## orthorhombic ZrFe6Ga6 [Immm, orthorhombic]
the RPA on formation and cohesion (on r2SCAN's orbitals) results
remark: from hcp Zr
formation energy by the RPA: -0.324 eV per atom

## Zn4MnTe4Se [I-4]
HSE06 hybrid DFT results
computed band gap: 2.05 eV

## orthorhombic Sc2Rh3Au3(001) slab [Pmmm, orthorhombic]
r2SCAN meta-GGA results
surface energy: 1.69 J/m2

## cubic Yb2S3 (diytterbium trisulfide) [Ia-3, cubic]
HSE06 hybrid DFT results
computed least direct gap: 2.05 eV

## SrCuP [P63/mmc]
r2SCAN meta-GGA results
computed band gap: 0.00 eV

## Cu5O2(AsO4)2 [P-1]
r2SCAN meta-GGA results
density: 5.31 g/cm³
energy above competing phases: 14 meV/atom
cohesive energy: 4.12 eV/atom

## wurtzite mercury(II) selenide
r2SCAN+rVV10 results
bulk modulus: 53 GPa
expt.: HgSe (zincblende, F-43m): bulk modulus = 51.7 GPa

## LaCoSb3 [Pbcm]
r2SCAN meta-GGA results
remark: the magnetic order is undecided
net magnetic moment: 0.13 μB/atom

## trigonal Ba(SH)2 (barium sulfhydrate) [P-3m1, trigonal]
r2SCAN+rVV10 results
net magnetic moment: 0.00 μB/atom

## orthorhombic ordered Ba0.5Ca0.5F2 [Cmc21, orthorhombic]
HSE06 hybrid DFT results
computed least direct gap: 8.47 eV
computed band gap with spin-orbit coupling: 8.44 eV

## rhombohedral MgHfO3 (magnesium hafnate) [R3c, rhombohedral]
HSE06 hybrid DFT results
computed least direct gap: 6.97 eV
computed band gap with spin-orbit coupling: 6.93 eV

## MnIr [P-6m2]
r2SCAN meta-GGA results
net magnetic moment: 0.00 μB/atom

## Sc2CuS [R-3m]
r2SCAN meta-GGA results
volume: 18.3 Å³/atom

## NiAs-type manganese monoselenide [P63/mmc, hexagonal]
r2SCAN meta-GGA results
density: 5.63 g/cm³
energy above competing phases: 14 meV/atom
cohesive energy: 3.80 eV/atom
expt.: MnSe (cubic, Fm-3m): density = 5.45 g/cm³ (298 K); MnSe (α, Fm-3m): cohesive energy = 697.9 kJ/mol (0 K, mass spectrometry)

## rhombohedral Sr3RuO6 [R-3, rhombohedral]
r2SCAN+U results
formation energy: -2.27 eV/atom

## orthorhombic AlSiCN [Pmn21, orthorhombic]
derived from diffusion Monte Carlo on cohesion (with LDA's fixed nodes) and from the RPA on formation and cohesion (on r2SCAN's orbitals) results
shortfall of the RPA's cohesive energy: 0.30 eV per atom

## tetragonal HfAu [P4/nmm, tetragonal]
optB86b-vdW results
net magnetic moment: 0.00 μB/atom

## cubic NbRhSb(331) slab [F-43m, cubic]
r2SCAN meta-GGA results
surface energy: 1.17 J/m2

## trigonal BiTiRuO6 [P312, trigonal]
r2SCAN meta-GGA results
formation energy: -1.92 eV/atom

## alpha-triberyllium dinitride
derived from DFT (r2SCAN) results
band gap of the r2SCAN run from which G0W0 starts: 3.99 eV

## ilmenite-type potassium metaantimonate
r2SCAN+rVV10 results
density: 4.57 g/cm³
energy above competing phases: 12 meV/atom
cohesive energy: 4.29 eV/atom

## cohenite (triiron carbide), (201) surface
r2SCAN meta-GGA results
work function: 4.37 eV

## orthorhombic Th3Si4(100) slab [Immm, orthorhombic]
r2SCAN meta-GGA results
surface energy: 1.09 J/m2

## Sc2Fe3Ir [P63/mmc]
r2SCAN meta-GGA results
volume: 15.2 Å³/atom

## half-Heusler ScPdSb [F-43m, cubic]
r2SCAN meta-GGA results
largest coupling of a shear thickness vibration: 0.2 %
largest transverse coefficient e31,f of a clamped film: 0.16 C/m²
largest harvesting figure e31,f²/ε: 0.1 GPa

## orthorhombic Mg2ZnSeS2(010) slab [Cmc21, orthorhombic]
r2SCAN meta-GGA results
surface energy: 0.54 J/m2

## rhombohedral Mn5Co2 [R-3m, rhombohedral]
r2SCAN meta-GGA results
shear modulus: 53 GPa
Young's modulus: 138 GPa

## tetragonal Fe2Co [I4/mmm, tetragonal]
r2SCAN meta-GGA results
shear modulus: 105 GPa
Young's modulus: 268 GPa

## orthorhombic SrH2Cl4 [Fddd, orthorhombic]
r2SCAN+rVV10 results
net magnetic moment: 0.00 μB/atom

## α-germanium
AFQMC on cohesion (with the RPA's size correction) results
cohesive energy by AFQMC: 4.021 eV per atom
share of the cohesive energy that comes from correlation: 46 %
expt.: cohesive energy = 3.89 eV per atom (with the zero-point energy taken out)

## omeiite (OsAs2) [Pnnm], (110) surface
r2SCAN meta-GGA results
surface energy: 1.67 J/m2

## ScIrO4 [P21/c]
r2SCAN meta-GGA results
net magnetic moment: 0.00 μB/atom